Computed values

compound & symmetry & experiment & method & cell volume per atom [Å3/atom] \\
\hline
rock-salt rubidium fluoride & - & volume = 22.43 Å³/atom (diffraction) & r2SCAN+U+rVV10 & 22 \\
Sc3Zr2N4 & R-3m & - & DFT (r2SCAN) & 13 \\